Simulation summary

When rock-salt ScSe (Fm-3m) (spin-orbit: if heavy) is calculated with isotropic Eliashberg theory in r2SCAN, the superconducting temperature by isotropic Eliashberg theory is 10.1 K.
When Sc<sub>2</sub>Sr<sub>3</sub>Ge<sub>3</sub>O<sub>12</sub> (No. 230) is calculated with HSE06, the net magnetic moment is 0.0 μB per atom.
When MoV<sub>3</sub>O<sub>6</sub> (No. 155) is calculated with r²SCAN, the bulk modulus is 218 GPa.
We ran r²SCAN on PdAg (Pm-3m) and found that its density is 11.02 g/cm³, its energy above competing phases is 45 meV/atom, its cohesive energy is 3.52 eV/atom and its states at Fermi level is 0.23 per eV per atom.
When MgCN2 (R-3m) is calculated with HSE06, the lattice thermal conductivity in its best direction at 300 K by the Boltzmann equation in HSE06 is 25.84 W/(m K).
We ran r2SCAN+rVV10 on the (010) surface of CIF3 (Cmce) and found that its surface energy is 0.1 J/m².
We ran HSE06 on CuCdGaS3 (C2221) and found that its calculated band gap is 1.9 eV.
When IrHf<sub>3</sub> (No. 121) is calculated with r2SCAN+rVV10, the shear modulus is 35 GPa and the Young's modulus is 96 GPa.
When a (001)-oriented PbCl2-type barium iodide surface is calculated with r2SCAN+rVV10, the surface energy is 0.3 J/m².
We ran r2SCAN+U on CoAs<sub>2</sub>O<sub>6</sub> (No. 162) and found that its lowest optical vibration is 178 cm⁻¹.
We ran r²SCAN on AlAu<sub>2</sub>Pd<sub>8</sub> (No. 12) and found that its volume is 15 Å³ per atom.
When calcium selenogallate (CaGa<sub>2</sub>Se<sub>4</sub>) (No. 70) is calculated with r2SCANh, the calculated band gap is 3.0 eV.
When molybdenum triboride (MoB<sub>3</sub>) (No. 166) is calculated with linear response in r2SCAN, the electron-phonon coupling λ is 0.24.
When Cd<sub>4</sub>CuSe<sub>5</sub> (No. 82) is calculated with r²SCAN, the shear modulus is 13 GPa and the Young's modulus is 35 GPa.
We ran HSE06 on Ag2HgGeTe3Se (Cm) and found that its net magnetic moment is 0.0 μB per atom.
When CrTbTeO<sub>6</sub> (No. 163) is calculated with r2SCAN+U (remark: 4f moments left out), the largest atomic moment is 2.43 μB, the magnetisation is 0.00 T and the lead of parallel spins over the best other order is -5 meV per magnetic atom.
When La2WO6 (Pmn21) is calculated with r²SCAN, the volume is 15 Å³ per atom. Measurements on it find a volume of 15.04 Å³/atom (298 K, diffraction).
When Al<sub>4</sub>Co<sub>5</sub>Fe (No. 166) is calculated with r²SCAN, the formation energy is -0.5 eV per atom.
We ran phonons at Γ and the response to a field (r2SCAN) on 2H-copper scandium oxide (No. 194) (temperature: 300, bands: hse06, carriers: holes, doping: 19) and found that its static permittivity, as AMSET was given it is 12.5 and its polar phonon's effective energy is 67 meV.
We ran r2SCAN+rVV10 on Sr3Ga2P4 (C2/c) and found that its net magnetic moment is 0.0 μB per atom.
We ran vdW-DF3-opt2 on Cd<sub>2</sub>SiTe<sub>4</sub> (No. 121) and found that its density is 5.34 g/cm³ and its energy above competing phases is 17 meV/atom.
When a (001)-oriented NiLiAsO<sub>4</sub> surface (No. 74) is calculated with r2SCAN+U, the surface energy is 1.0 J/m².
We ran r²SCAN on AlZr<sub>4</sub>C<sub>3</sub> (No. 194) and found that its width of the hyperbolic range of photon energy is 0.00 eV, its chroma C* is 3, its lightness L* is 74, its redness a* is 3, its yellowness b* is 2 and its least plasma energy over polarisations is 1.62 eV.
We ran HSE06 on Li2SiO3 (Cmc21) and found that its volume is 10 Å³ per atom. Experimentally, it has a volume of 9.84 Å³/atom (diffraction).
We ran r²SCAN on Mn<sub>8</sub>Ge (No. 69) and found that its volume is 15 Å³ per atom.
When Sn<sub>2</sub>CuAs<sub>3</sub> (No. 9) is calculated with r2SCAN+rVV10, the formation energy is -0.1 eV per atom.
When a (001)-oriented Nb<sub>2</sub>LaKO<sub>7</sub> surface (No. 38) is calculated with r2SCAN+rVV10 (remark: may be polar), the surface energy is 1.0 J/m².
We ran r²SCAN on a (151)-oriented Ga<sub>2</sub>Mg<sub>4</sub>Sr surface (No. 65) and found that its work function is 3.5 eV.
When Y<sub>2</sub>O<sub>4</sub> (No. 12) (element: O, site: O2) is calculated with the Bethe-Salpeter equation for an X-ray absorption spectrum (on r2SCAN's bands), the cross-section at the first peak of the O K edge by the Bethe-Salpeter equation is 5.41 Mb.
We ran G0W0@r2SCAN (with r2SCAN's spin-orbit coupling added) on SnLi<sub>2</sub>GeS<sub>4</sub> (No. 121) and found that its calculated least direct gap by G0W0 with spin-orbit coupling is 2.61 eV and its calculated excess of the least direct gap over the band gap by G0W0 with spin-orbit coupling is 0.07 eV.
We ran isotropic Eliashberg theory in r2SCAN on RuMg<sub>2</sub>Si<sub>2</sub> (No. 12) and found that its superconducting temperature by isotropic Eliashberg theory in r2SCAN is 0.2 K.
When In<sub>2</sub>PbS<sub>4</sub> (No. 62) is calculated with perturbation theory (r2SCAN), the electronic permittivity, as AMSET was given it is 9.2.